Simulation summary

1. VZr2Se3S3 (P1, no. 1): r2SCAN+D3(BJ) average bond length from Se to its 3 closest atoms 2.635 Å
2. PbSn2ZnSeS3 (Cm, no. 8): HSE06 E_f -0.54 eV atom⁻¹
3. In2Ga2AlAs5 (R3m): r²SCAN volume per atom 25.0 Å^3/atom
4. Ti3C (Cmmm, no. 65): HSE06 density of states within about 0.2 eV of the Fermi energy 0.476 states/eV per atom, Fermi velocity averaged over the Fermi surface 3.909 10⁵ m/s
5. LaFe2C2 (I4/mmm, no. 139): PBEsol (remark: without LO-TO splitting) ω_max(Γ) 610 cm⁻¹
6. GeP2 (Pa-3), at 4 GPa: PBEsol density of states within about 0.4 eV of the Fermi energy 0.224 states/eV per atom
7. chalcopyrite Ga0.5Al0.5As: PET-OMat-S (machine-learned potential) volume per atom 23.7 Å^3/atom
8. orthorhombic SrZrO3 (Pnma, no. 62), under biaxial strain of +2% in the (001) plane, other dimensions fixed: r²SCAN (remark: without LO-TO splitting) ω_max(Γ) 751 cm⁻¹
9. Zr4C3N (P4/mmm, no. 123): r²SCAN density of states within about 0.2 eV of the Fermi energy 0.191 states/eV per atom
10. TaTi2SiC4 (P3m1, no. 156): MACE-MPA-0 (machine-learned potential) lowest optical phonon frequency at Γ (imaginary shown as negative) 74.43 cm⁻¹
11. LaRhGa3 (Fmm2, no. 42): r²SCAN volume per atom 19.8 Å^3/atom
12. Ta4GaAlC2 (P-6m2): r²SCAN ρ_ab (phonon-limited, 300 K) 11.65 micro-ohm cm, phonon-limited resistivity along the c axis at 300 K 64.97 micro-ohm cm, electron-phonon coupling parameter 0.361, electronic mean free path ℓ at 300 K 8.871 nm
13. L10 VIr, biaxially strained by +0.5% in the (100) plane: r²SCAN volume per atom 13.7 Å^3/atom; vs measured: unstrained VIr (P4/mmm): volume = 14.00 Å³/atom (diffraction)
14. Zr2TaIn (P4/mmm, no. 123): HSE06 B_0 116 GPa
15. MgLu2HfO6 (R-3, no. 148): HSEsol theoretical lowest direct bandgap 6.002 eV, hole conductivity effective mass (directional harmonic mean) 3.140 m₀, polycrystalline shear modulus in the Voigt-Reuss-Hill approximation 75.94 GPa, Young's modulus E in the Hill approximation 188.4 GPa, elastic modulus C11 350.9 GPa, elastic modulus C12 125.5 GPa
16. MnFeIn2 (P4/mmm): PBEsol lattice parameter along the a axis 4.073 Å, lattice parameter c 3.907 Å, density 8.723 g/cm³, average nearest-neighbor distance 2.822 Å, average bond length from In to its 12 closest atoms 2.841 Å